DFT results

ScNbB3 (Cmcm) by r²SCAN → mass density 5.38 g/cm3, decomposition energy (negative if stable) 26 meV per atom, E_coh 6.67 eV per atom, N(E_F) 0.29 per eV per atom
Ca2ZnN2 (I4/mmm) by HSE06 → calculated minimum vertical gap between the valence and conduction bands 1.96 eV [observed: smallest direct gap 1.9 eV (crystalline Ca2ZnN2, powder)]
PdSc7B24O48 (P1) by r²SCAN (remark: the magnetic order is undecided) → net spin moment 0.01 Bohr magnetons per atom
Mg2NbN3 (C2/m) by G0W0 with spin-orbit coupling → calculated band gap 1.82 eV
AgCuZrTe3 (C2/m) by r²SCAN → net spin moment 0.00 Bohr magnetons per atom
BaTi3Nb4O17 (Cmcm), interstitial Li atom by r²SCAN (remark: may include the filling of a band) → E_b of one added Li atom 1.32 eV, voltage on addition of one Li atom 1.32 V
NaSnN (P6_3mc) by r2SCAN+rVV10 → ΔH_f -0.23 eV per atom
AlGeTe (R-3m), scheme: MBD-FI, parts: layers by HSE06 without dispersion (on r2SCAN+rVV10's structures) → E_exf (HSE06, no dispersion) -0.6 meV/Å²
Cu2HgIn2S5 (Cm) by HSE06 → calculated band gap 0.80 eV
alpha-zinc molybdate, substitutional Ni on the Zn site by the study of a defect in HSE06 (with r2SCAN's lattice and size correction) → donor level below the CBM (HSE06) 4.50 eV, E_A − E_VBM of the defect (HSE06) 5.02 eV, HSE06 trap depth of the deepest defect level, relative to the nearest band edge 0.80 eV
Y2Ru3Ge5 (Ibam) by r²SCAN → net spin moment 0.00 Bohr magnetons per atom
Cu3BeSe4 (I-42m) by r²SCAN → ΔH_f -0.35 eV per atom
KNaPrNbO5 (P4/nmm), K vacancy defect by the study of a defect in HSE06 (on r2SCAN's structures) (remark: 4f levels left out) → E_A − E_VBM of the defect (HSE06) 0.71 eV, HSE06 trap depth of the deepest defect level, relative to the nearest band edge 0.71 eV
TbTiSi (P4/nmm) by r²SCAN → volume per atom 20.8 Å3/atom [observed: volume 20.44 Å³/atom (diffraction)]
Fe3B4 (Immm), no spin by r²SCAN → mass density 6.66 g/cm3, E_coh 5.54 eV per atom, N(E_F) 0.612 per eV per atom
SrPd2Pt3(20-21) surface (P6/mmm) by PBEsol → workfunction 4.29 eV